Simulation summary

* PtCo4Ir2 (space group Imm2, orthorhombic), (100) face, 6.5-Å-thick slab: PET-OMat-S (machine-learned potential) specific surface energy 2.40 J m-2
* GaCaSrSi (space group Amm2, orthorhombic), neutral antisite silicon on the gallium sublattice (Si_Ga), periodic cell with 28 atoms: PBEsol DOS within ~0.4 eV of EF 0.419 states/eV per atom
* Ag9Cu (space group P4/m), (101) surface, 6.8 Å film: r2SCAN (remark: doubtful: the k-mesh, or the interpolation on it, may be too coarse) DOS within ~0.2 eV of EF 0.257 states/eV per atom
* PbHgMgSiP4 (space group I-4, tetragonal): PBEsol (remark: doubtful) static εr 18.6
* W2MoSiC4 (space group P3m1), neutral Si-on-Mo antisite, 32-atom cell: PBEsol+DMFT maximum long-time d-shell magnetic moment in the paramagnetic phase 0.214 μ_B, maximum instantaneous local moment of a d shell 1.747 μ_B
* Na5GaGe2 (space group P21/m), (100) surface, 11.1 Å film: HISS theoretical smallest valence-to-conduction band gap at the same k-point 0.784 eV
* MoTaS3Se (space group Cm, monoclinic), two-dimensional (2D) nanosheet, 2-layer stack: r2SCAN (remark: doubtful) work function Φ 5.93 eV
* ZnCu2Au (space group I-4m2, tetragonal), (100) face, 9.4-Å-thick slab: HSE06 (remark: doubtful) DOS within ~0.2 eV of EF 0.203 states/eV per atom
* potassium perruthenate (KRuO4) (space group I41/a, tetragonal): PBEsol DOS within ~0.4 eV of EF 0.601 states/eV per atom, spin polarisation of the electronic states near the Fermi level 40.11 %, max. atomic spin moment ms 0.409 μ_B [experiment: ordered moment = 0.57 μB (for Ru, 3.5 K, neutron powder diffraction)]
* GaFe3 (space group Pm-3n, cubic), substitutional silicon on the gallium site (Si_Ga), 1 of 8 replaced: PBEsol unit-cell edge length a 4.517 angstrom, ⟨dNN⟩ (dopant site, 12-fold coordination) 2.487 angstrom, change in average atomic volume -0.794 %
* Al6Ga2Co (space group P-62m, hexagonal), (10-10) face, 5.9-Å-thick slab: HSE06 (remark: doubtful: it includes the strain energy of another functional's geometry) specific surface energy 0.99 J m-2
* Ga2SSe2 (space group I41md), neutral S interstitial, 50-atom cell: r2SCAN theoretical max. energy gap near EF 2.359 eV, theoretical HOMO-LUMO energy gap ΔEHL 2.359 eV